r2SCAN run on CoIrNi2 [P4/mmm] finished: magnetic moment = 1.17 μB per atom
TASK run on Ga2HgSe2, (010)-oriented slab, about 9 Å thick ({11-20} on the underlying hexagonal axes), with S for the outermost Se finished: calculated VBM–CBM gap = 1.72 eV
PET-OMAD-S (machine-learned potential) run on Cu8Ti [I4/mmm] finished: lowest q = 0 optical phonon frequency ν_opt (minus sign if imaginary) = 135.2 cm^-1
AM05 run on VZn7 [Fm-3m] finished: N(E) within ~0.4 eV of E_F = 0.441 states/eV per atom
LDA run on CsCuS [Cmcm], Se substituting for S, 1 in 12 (remark: doubtful: it includes the strain energy of another functional's geometry) finished: substitution energy = 0.42 eV
r2SCAN run on Co2La3Ni4 [C2/m], (010) face, 4.0 Å film finished: electron work function = 3.16 eV
r2SCAN run on FSSm [P4/nmm] finished: volume = 17.5 Å3/atom; vs experiment: volume 17.18 Å³/atom (diffraction)
HSE06 run on VW8Mo4 [R-3m] (remark: doubtful: it includes the strain energy of another functional's geometry) finished: enthalpy of formation = -0.04 eV per atom
SCAN+rVV10 run on Cr3Si-type Nb3Si, Re substitutional on Nb (Re_Nb), 1 in 24 finished: substitution energy = -0.36 eV
MACE-MPA-0 (machine-learned potential) run on Ge2Mn6P [P-62m] (remark: without LO-TO splitting) finished: highest optical phonon frequency at Γ = 439 cm^-1
PBEsol run on CoPtNi3 [R3m] finished: lattice constant a = 2.571 Å, unit-cell parameter c = 30.52 Å, volumetric mass density = 12.27 g/cm^3, ⟨d_NN⟩ = 2.463 Å, shortest interatomic distance d_min = 2.428 Å
rev-vdW-DF2 run on TaS2H [R3m], sheet, 2 layers finished: electron affinity χ = 4.33 eV
r2SCAN run on AgPt8 [I4/mmm], (100) face, 5.0 Å film finished: N(E) within ~0.2 eV of E_F = 1.305 states/eV per atom
HSE06 run on Ge2Pd2Pt [Cmc21], (010) face, 13.6 Å film finished: electron work function = 4.56 eV
PBEsol run on Bi4SY5 [I4/m], (001) face, 9.2 Å film finished: electron work function = 3.62 eV
AM05 run on double perovskite CoFeLa2O6 [R-3], (11-20) face, 10.9 Å film finished: magnetic moment = 0.56 μB per atom
r2SCAN+rVV10 run on Co2NiTi [P4/mmm], neutral Ti antisite on the Ni site (Ti_Ni), 32-atom cell (remark: doubtful) finished: N(E) within ~0.4 eV of E_F = 0.685 states/eV per atom, DOS spin polarization near E_F = -51.37 %, total magnetic moment per cell = 13.2 μB, maximum atom-resolved spin moment = 1.276 μB
LDA run on F2OPt, atomically thin sheet finished: electron affinity χ = 8.30 eV
PBEsol run on RuZnZr2 [P4/mmm], Os substitutional on Ru (Os_Ru), 1 in 8 finished: N(E) within ~0.4 eV of E_F = 0.571 states/eV per atom
PBEsol run on As2In2Mg [P63/mmc], (0001) face, 8.6 Å film finished: surface energy σ = 0.78 J m⁻²
r2SCAN run on CoNi9Pd2 [P4/mmm], neutral Pd vacancy defect (Vac_Pd), 48-atom cell finished: average outward movement of the atoms coordinating the defect site = -0.070 Å, maximum change in position of a host atom = 0.083 Å
r2SCAN run on Sr3RhN3 [P63/m] finished: N(E) within ~0.4 eV of E_F = 0.568 states/eV per atom
HSE06 run on CaGa4Ir [Pmma], (001) face, 20.7 Å film (remark: doubtful: it includes the strain energy of another functional's geometry) finished: surface energy σ = 1.09 J m⁻²
HSEsol run on Fe3MnNi [R3m] finished: calculated VBM–CBM gap = 0.00 eV